Calculated properties

crystal, symmetry, case, theory, remark, top zone-centre optical mode [cm^-1], experimental value
trigonal lithium iodide, "P-3m1, #164", -, vdW-DF2, without LO-TO splitting, 278, "LiI (Fm-3m): highest zone-centre phonon 144 cm⁻¹ (film, far-infrared transmission)"
orthorhombic V2ZrCN2, "Imm2, #44", -, PET-OMat-S (machine-learned potential), without LO-TO splitting, 652, -
B2 CuPd, -, pressurized to 4 GPa, PET-OMAD-S (machine-learned potential), without LO-TO splitting, 232, -
MgZr2Al, P4/mmm, -, SevenNet-l3i5 (machine-learned potential), without LO-TO splitting, 294, -
cubic MnFeNb2, "Fm-3m, #225", -, MACE-MPA-0 (machine-learned potential), without LO-TO splitting, 213, -
As4Se3Te3, Cm, -2% biaxial strain in the (100) plane, rVV10, without LO-TO splitting, 219, -
cubic AlCuRhHf, "F-43m, #216", -, HISS, without LO-TO splitting, 259, -
orthorhombic ZnNiY2Si2, "Pmm2, #25", -, DFT-r2SCAN, without LO-TO splitting, 374, -
monoclinic magnesium pyrovanadate, "C2/m, #12", -, PET-MAD-S 1.6 (machine-learned potential), without LO-TO splitting, 896, -
hexagonal AgRbS, "P-6m2, #187", -, DFT-PBEsol, without LO-TO splitting, 207, -
tetragonal AlGe2Sb, "I-42d, #122", same cell size and shape as GaGe2Sb, DFT-r2SCAN, without LO-TO splitting, 375, -
cubic InAl3Se4, "Pm-3m, #221", "uniaxial strain ∥ [110]: +1.6%, transverse dimensions constant", DFT-r2SCAN, without LO-TO splitting, 180, -
tetragonal CdZnZrSc, "I4/mmm, #139", -, DFT-r2SCAN, without LO-TO splitting, 249, -
Al5Sn, Cmmm, -, SG4, without LO-TO splitting, 294, -
monoclinic AlCsSe3, "Cc, #9", -, DFT-r2SCAN, without LO-TO splitting, 405, -
Cd3ZnO4, P-43m, +1% biaxial strain in the (110) plane, DFT-r2SCAN, without LO-TO splitting, 501, -